Task: estimate the PBEsol, at the ground state's structure result for AcF6Y (P-6).
Answer: estimated energy of the trivalent cerium 5d state below the bottom of the conduction band 0.84 eV

Task: estimate the r²SCAN result for CoGd3Ni (C2/m).
Answer: maximum local magnetic moment 7.31 μB, magnetization 2.24 T and spin polarization ratio at the Fermi energy (absolute value) 14 %
In experiments on it, the net moment is 4.42 μB/atom (in a field of 70 kOe, at 5 K, by magnetisation measurements, on a polycrystal).